Computed values

We ran BEEF-vdW on GeRuSi (space group Pnma) and found that its atomic volume is 15.1 Å^3/atom.
We ran HSE06 hybrid DFT on TiAg2Al (space group P4/mmm) and found that its atomic volume is 16.8 Å^3/atom.
When stannite Cu2ZnSiTe4 (space group I-42m) (-1.5% biaxial strain in the (110) plane) is calculated with r2SCAN meta-GGA, the atomic volume is 26.1 Å^3/atom.
When C₃CdHf₄ (space group P6₃/mmc) is calculated with PET-OMAD-S (machine-learned potential), the atomic volume is 14.7 Å^3/atom.
When Mg2SiS4 (space group P-3m1) (-2% uniaxial strain along [11-20]) is calculated with PET-OMat-S+D3(BJ) (machine-learned potential), the atomic volume is 19.2 Å^3/atom.
When CdGa₂N₂O₄Zn₃ (space group P1) (uniaxial strain ∥ [100]: -1.5%) is calculated with PET-MAD-S 1.6 (machine-learned potential), the atomic volume is 12.2 Å^3/atom.
We ran r2SCAN meta-GGA on CrAu4Mg3 (space group I4/mmm) (remark: not the ground state) and found that its atomic volume is 17.2 Å^3/atom.
We ran r2SCAN+D4 on C₄H₁₀N₁₂O₈ (space group C2/c) (under 3 GPa pressure) and found that its atomic volume is 8.7 Å^3/atom. When C4H10N12O8 (C2/c) at ambient pressure is measured, the volume is 10.27 Å³/atom (296 K, diffraction).
We ran MACE-MPA-0 (machine-learned potential) on NiPd2Fe (space group P4/mmm) (-1% biaxial strain in the (001) plane) and found that its atomic volume is 13.6 Å^3/atom.
We ran DFT (PBEsol) on Al₃O₂SY₉ (space group P3̄m1) (uniaxial strain ∥ [0001]: +1.5%) and found that its atomic volume is 22.3 Å^3/atom.
When CCr₃N₃Nb (space group P3m1) is calculated with r2SCAN meta-GGA, the atomic volume is 8.9 Å^3/atom.
When CaCoGa₂Ni (space group P4₂/mmc) is calculated with MACE-MPA-0 (machine-learned potential), the atomic volume is 17.1 Å^3/atom.
We ran MACE-MPA-0 (machine-learned potential) on AlCuSTe (space group P1) and found that its atomic volume is 23.3 Å^3/atom.
We ran PET-OMAD-S (machine-learned potential) on AgCuAl2Se4 (space group Pmm2) and found that its atomic volume is 22.6 Å^3/atom.
When C₂Pd₂Pt (space group C2) is calculated with r2SCAN meta-GGA, the atomic volume is 12.5 Å^3/atom.
When Br₆CaSr₂ (space group C2/m) (uniaxial strain ∥ [001]: +0.75%) is calculated with HSE06+D3, the atomic volume is 34.8 Å^3/atom.
We ran DFT (PBEsol) on Lu8AsPS4 (space group Amm2) and found that its atomic volume is 20.5 Å^3/atom.
When Cu₅MgS₅Se (space group P3m1) (-0.75% equibiaxial strain in (0001)) is calculated with MACE-MPA-0 (machine-learned potential), the atomic volume is 19.2 Å^3/atom.
We ran DFT (PBEsol) on TaMnIr2 (space group Pmmm) (at 4 GPa) (remark: not the ground state) and found that its atomic volume is 14.0 Å^3/atom.
When Cu₄Sc₃ (space group I4/mmm) (-1.6% equibiaxial strain in (001)) is calculated with HSE06 hybrid DFT, the atomic volume is 16.4 Å^3/atom.
We ran r2SCAN meta-GGA on Bi₂S₃SbSc₆ (space group C2/m) and found that its atomic volume is 21.7 Å^3/atom.
When CdNa₂SSe₃Sn (space group Cm) is calculated with DFT (PBEsol), the atomic volume is 29.2 Å^3/atom.
We ran DFT (PBEsol) on Al₂CSi (space group R3̄m) and found that its atomic volume is 14.1 Å^3/atom.
We ran r2SCAN meta-GGA on CNTi₂ (space group C2/m) and found that its atomic volume is 9.8 Å^3/atom.